[HSE06@PBE] TaBiPb₂O₆ (space group C2/m, no. 12), biaxial ε_∥ = -3%, (100) plane: computed smallest direct gap = 3.174 eV
[HSE06 hybrid DFT] PtZr₂S₆ (space group P3̄m1, no. 164): computed smallest direct gap = 1.994 eV
[SCAN0] In₂Pb₃O₅Se (space group P4/mmm, no. 123), in the Ba₃In₂O₅Se lattice: computed smallest direct gap = 1.552 eV
[r²SCANh] Cu₂HfK₂S₄ (space group C2/m, no. 12): computed smallest direct gap = 0.984 eV
[vdW-DF2] TiBr₂I₂ (space group Cmmm, no. 65), +3.6% shear, axes [001] and [100]: computed smallest direct gap = 0.232 eV
[WC] chalcopyrite magnesium silicon nitride (space group I4̄2d, no. 122): computed smallest direct gap = 3.589 eV; vs experimental value: MgSiN2 (Pna21): smallest direct gap = 6.35 eV (film, optical transmittance)
[DSH] silver(I) tricyanomethanide (space group Ima2, no. 46): computed smallest direct gap = 6.108 eV
[DD-RSH-CAM] LaSrPSe (space group R3m, no. 160): computed smallest direct gap = 2.058 eV
[HSE06+D3(BJ)] GaIn₃S₄ (space group Cm, no. 8), biaxial ε_∥ = -1%, (100) plane: computed smallest direct gap = 1.963 eV
[HSEsol] GaZnAgSe₃ (space group Cm, no. 8): computed smallest direct gap = 0.991 eV
[r2SCAN meta-GGA] Ga₂Zn₃Se₆ (space group R3, no. 146), biaxially strained by +2% in the (101̄0) plane, cell otherwise fixed: computed smallest direct gap = 1.613 eV
[GGA-PBEsol] HfTi7O16 (space group P1), +1% uniaxial strain along [001]: computed smallest direct gap = 2.421 eV
[HSE06 hybrid DFT] In₃AuP₂Te₂ (space group P4̄m2, no. 115): computed smallest direct gap = 0.254 eV
[HSE03] ZnCu₂Cl₄ (space group I4̄2m, no. 121): computed smallest direct gap = 2.859 eV
[HSE06 hybrid DFT] Y₂SrBaO₅ (space group P1̄, no. 2), biaxial ε_∥ = -0.75%, (001) plane: computed smallest direct gap = 4.714 eV
[HSE06 hybrid DFT] AlBi₂S₄I (space group C2/m, no. 12), biaxially strained by +2% in the (001) plane, cell otherwise fixed: computed smallest direct gap = 2.125 eV, median energy of the optical transitions = 4.681 eV
[HSE06 hybrid DFT] MgZn₂Si₂O₇ (space group P4̄2₁m, no. 113): computed smallest direct gap = 4.386 eV, hole mass (harmonic mean over directions) = 4.534 m_e
[GLLB-SC] krypton (space group Fm3̄m, no. 225), P = 1 GPa: computed smallest direct gap = 12.26 eV; vs experimental value: Kr (solid, Fm-3m) at ambient pressure: band gap = 11.6 eV (single crystal)
[GGA-PBEsol] NbTaLa₂O₈ (space group C2, no. 5), biaxially strained by +1.6% in the (100) plane, cell otherwise fixed: computed smallest direct gap = 3.897 eV
[DD-r²SCANH] CuLi₃Cl₄ (space group R3m, no. 160): computed smallest direct gap = 5.436 eV
[HSE06@PBE] LuAlLa₂O₆ (space group Pm, no. 6), +1% axial strain in the [001] direction: computed smallest direct gap = 5.168 eV
[optB88-vdW] Ta3NbO10 (space group Cm), at 4 GPa: computed smallest direct gap = 2.018 eV
[GGA-PBEsol] Ga4BPAs4 (space group Imm2): computed smallest direct gap = 0.148 eV
[evGW0@r²SCAN] C₁₀H₅Cl₂NO₂ (space group P1̄, no. 2): computed smallest direct gap = 5.492 eV
[vdW-DF-cx] Zr₂HfS₆ (space group C2/m, no. 12): computed smallest direct gap = 0.905 eV
[B1WC] Sc2AlGaN4 (space group Pm), at 10 GPa: computed smallest direct gap = 2.837 eV
[GGA-PBEsol] WYN₃ (space group C2/c, no. 15): computed smallest direct gap = 2.502 eV
[r2SCAN meta-GGA] CdHg3S3Te (space group R3m) (remark: doubtful: the gap is so narrow that the bands may be crossed or inverted): computed smallest direct gap = 0.050 eV
[r²SCAN0] TiZr₂S₃Se₃ (space group R3, no. 146), -0.5% axial strain in the [112̄0] direction: computed smallest direct gap = 2.364 eV
[B1WC] Al₂Ga₃P₂Sb₃ (space group I4̄m2, no. 119), +1.5% shear, axes [110] and [001]: computed smallest direct gap = 0.988 eV
[LAK] barium titanium selenide (space group P3m1, no. 156), in the BaTiS₃ lattice: computed smallest direct gap = 0.839 eV; vs experimental value: unstrained BaTiSe3 (P31c): band gap = 0.2 eV (lowest absorption edge in polarised infrared transmission)
[BLYP] Bi₂MgSr₂ (space group Cmc2₁, no. 36): computed smallest direct gap = 0.717 eV